Calculated properties

| crystal | symmetry | system | theory | mean atomic volume [Å3/atom] | measured |
|---|---|---|---|---|---|
| orthorhombic Ga2 N1 Sb1 | Pmc2<sub>1</sub> | at 4 GPa | hybrid DFT (HSE06) | 17.9 | - |
| tetragonal Ge1 N2 Na2 | I4/mmm | +0.75% biaxial strain in the (100) plane | hybrid DFT (HSE06) | 16.7 | - |
| ZrAuBr6 | P-1 | - | r2SCAN+D3(BJ) | 29.6 | - |
| orthorhombic Ag1 Se1 Tl1 | Pnma | -1.6% biaxial strain in the (010) plane | hybrid DFT (HSE06) | 24.7 | unstrained Ag1 Se1 Tl1 (Pnma): volume 25.11 Å³/atom (diffraction) |
| monoclinic lutetium(III) selenide (Lu<sub>2</sub>Se<sub>3</sub>) | P2<sub>1</sub>/m | - | HSE12 | 25.1 | - |
| tetragonal Mo2 Nb1 Ta3 | P4/mmm | - | hybrid DFT (HSE06) | 17.0 | - |
| tetragonal Al1 B1 N2 | P-4m2 | - | DFT (PBEsol) | 8.1 | - |
| trigonal C3 Si1 Ti1 V1 | P3m1 | at 6 GPa | DFT (PBEsol) | 11.1 | - |